compound  space group  theory  volume [Å^3/atom]  experiment
SrCa2B18  P4/mmm, No. 123  r²SCAN  10.2  -
ZrIr  Cmcm, No. 63  r²SCAN  18.2  ZrIr (Pm-3m): volume 18.26 Å³/atom (diffraction)
V5Zn2  I4/mmm  r²SCAN  13.9  -
Li5Fe2(CO3)2(PO4)2  P1  r2SCAN+U  10.5  -
Na2PtSe3  C2/m, No. 12  r²SCAN  22.2  -
Ca3Bi4  Cmcm, No. 63  r2SCAN+rVV10  31.9  -
SrCa8Sb6  R-3, No. 148  r2SCAN+rVV10  34.3  -
LaZnAl11O19  P6_3mc, No. 186  r²SCAN  9.3  -
Hf3Po2  I4/mmm  r2SCAN+rVV10  26.4  -
Pd4AgAl5  P4/mmm, No. 123  r²SCAN  14.6  -
Sc4FeAg3  P4/mmm  r²SCAN  19.1  -
V3Ir2Ga3  P-62m  r²SCAN  14.6  -